Computed values

In5GaP5Sb (No. 156) / DFT-r2SCAN / atomic volume 26.3 A^3/atom
Cd2AsCl (P3m1), +1% uniaxial strain along [0001] / DFT-PBEsol / atomic volume 28.9 A^3/atom
CdZnSeTe (No. 160), (10-10)-plane biaxial strain: -2.4% / DFT-PBE / atomic volume 28.6 A^3/atom
Na3AlCSe (No. 46) / MACE-MPA-0 (machine-learned potential) / atomic volume 20.4 A^3/atom
W2IrNi (No. 47) / DFT-PBE / atomic volume 14.4 A^3/atom
rock salt lead telluride (No. 225), uniaxially strained by -1.2% along [001] / DFT-PBEsol / atomic volume 32.8 A^3/atom; vs experiment: unstrained PbTe (Fm-3m): volume = 33.73 Å³/atom (diffraction)
In6GaP5As2 (No. 107) / DFT-r2SCAN / atomic volume 21.2 A^3/atom
Pb2SSe (No. 166), pressurized to 1 GPa / rev-vdW-DF2 / atomic volume 27.4 A^3/atom
WMo3N4 (P-3m1), +1% biaxial strain in the (0001) plane / PET-OMAD-S (machine-learned potential) / atomic volume 10.0 A^3/atom
Heusler MnNi2Sb / DFT (LDA) / atomic volume 13.0 A^3/atom; vs experiment: volume = 13.50 Å³/atom (diffraction)
VZn2Al (No. 123), (100)-plane biaxial strain: -2% / DFT (LDA) / atomic volume 12.8 A^3/atom
HgZnS2 (No. 156), pressurized to 3 GPa / DFT-PBEsol / atomic volume 21.3 A^3/atom
B2NAs (No. 187) / GFN1-xTB (tight binding) (remark: doubtful: it relaxed to a cell whose proportions differ from the given one's by over 8%) / atomic volume 12.3 A^3/atom
SnSi5C6 (No. 156), uniaxially strained by +0.8% along [0001] / GFN1-xTB (tight binding) / atomic volume 11.7 A^3/atom
PrAlGe (No. 109) / PET-OMat-S (machine-learned potential) / atomic volume 22.9 A^3/atom; vs experiment: volume = 22.07 Å³/atom (diffraction)
HfSSe (No. 156), uniaxially strained by -1.5% along [0001] / rev-vdW-DF2 / atomic volume 22.9 A^3/atom